Computed values

With r2SCAN, we obtain for Ti2NbMo (Cmcm, #63) a compression modulus of 154 GPa.
Calculations on Na2LiNpS4 (P2/m) with r2SCAN yield a zz component of the Li electric-field-gradient tensor in its principal axis system of -0.04 ×10²¹ V/m², a lithium electric field gradient (EFG) asymmetry parameter of 0.56, a magnitude of C_Q(Li) of 0.038 MHz and a highest zero-field quadrupole resonance frequency of the Li nuclei of 0.020 MHz.
With r2SCAN, we obtain for Cu2PdSiS4 (I-42m, #121) a colour parameter L* of 38, an a* of -6, a CIE b* of -12 and a C* of 13.
With r2SCAN shifted to the HSE06 gap, we obtain for CdP2 (Pna21) a refractive index along the a axis at 589 nm of 3.19, a refractive index n_b at 589 nm of 3.26 and a refractive index along the c axis at 589 nm of 3.31. In experiments on CdP2 (P43212), the refractive index is 3.422 (single crystal, at 632.8 nm, in the basal plane, 293 K) and the refractive index is 3.281 (single crystal, at 632.8 nm, along c, 293 K).
With r2SCAN, we obtain for Pb5(PO4)3Cl (P63/m) a calculated smallest same-k valence-to-conduction gap with SOC of 3.63 eV.
Calculations on Sr2CuRh3O8 (Cm, #8) with r2SCAN+U yield a formation enthalpy of -1.58 eV/atom.
With r2SCAN, we obtain for CaRh4As2 (P42/mnm) a Bader partial charge averaged over Ca sites of 1.42 e, a Bader partial charge averaged over Rh sites of -0.26 e and a Bader partial charge averaged over As sites of -0.19 e.
With r2SCAN+U, we obtain for Ca3Fe2Ge3O12 (Ia-3d, #230) a zz component of the Ge electric-field-gradient tensor in its principal axis system of -4.01 ×10²¹ V/m², a germanium electric field gradient (EFG) asymmetry parameter of 0.00, a magnitude of C_Q(Ge) of 19.0 MHz, a highest zero-field quadrupole resonance frequency of the Ge nuclei of 3.16 MHz, a zz component of the O electric-field-gradient tensor in its principal axis system of 9.68 ×10²¹ V/m² and an oxygen electric field gradient (EFG) asymmetry parameter of 0.33.
Calculations on Hf2MnAu (P4/mmm, #123) with r2SCAN yield a Hf 5d partial density of states at the Fermi level per eV per Hf atom of 0.58, a Mn 3d partial density of states at the Fermi level per eV per Mn atom of 0.52 and an Au 5d partial density of states at the Fermi level per eV per Au atom of 0.098.
With r2SCAN, we obtain for HfTaMn4 (P-6m2, #187) a formation enthalpy of -0.14 eV/atom.
Calculations on Fe2SbBr8 (C2/m) with r2SCAN+U+rVV10 shifted to the HSE06 gap yield a calculated absorption onset relative to the band gap of 0.11 eV, a photon energy at which the direct absorption coefficient reaches 10 μm⁻¹ of 0.63 eV, a direct contribution to the absorption coefficient at 589 nm of 0.90 per μm and an ideal PCE at 0.5 μm absorber thickness (direct transitions only) of 10.8 %.
With HSE06, we obtain for K2InPuO6 (Fm-3m, #225) a calculated energy band gap of 2.77 eV.
With r2SCAN, we obtain for MnIr3 (I4/mmm, #139) an abs(m_spin) on Mn (SOC) of 3.45 μ_B.
With r2SCAN, we obtain for Ta3Rh2Pt3 (Immm, #71) a Fermi-level density of states g(E_F) in the presence of SOC of 0.62 per eV per atom and a cohesive energy including spin-orbit coupling of 6.72 eV/atom.
With r2SCAN+U, we obtain for Ra2PtPuO6 (Fm-3m, #225) a shortest Pt–O bond length of 2.04 Å, a shortest Pu–O bond length of 2.21 Å and a shortest Ra–O bond length of 3.01 Å.
With r2SCAN, we obtain for Sc7Ge2Te2 (Imm2, #44) a ρλ along the worst axis of 80.4 ×10⁻¹⁶ Ω m².